DFT results

Formula & Space group & System & lab value & Theory & Result \\
\hline
B2 TiZn & Pm-3m & started as CsCl type & - & MACE-MPA-0 (machine-learned potential) & G$_{H}$ 53.95 GPa; VRH Young's modulus 138.6 GPa; c$_{11}$ 131.6 GPa; c$_{12}$ 95.06 GPa; c$_{44}$ 107.1 GPa; ν (Hill average) 0.285 \\
perovskite BaZrS3 & Pnma & - & band gap 1.81 eV (distorted perovskite, ceramic, 300 K, photoluminescence) & r2SCAN & calculated band gap 1.08 eV \\
Fe6AgSn4 & R-3m & - & - & PET-OMat-S (machine-learned potential) & K$_{0}$ 85 GPa \\
CuAlO2 & P3m1 & - & CuAlO2 (R-3m): volume 10.04 Å³/atom (diffraction) & PBEsol & V/N 10.9 Å³ per atom \\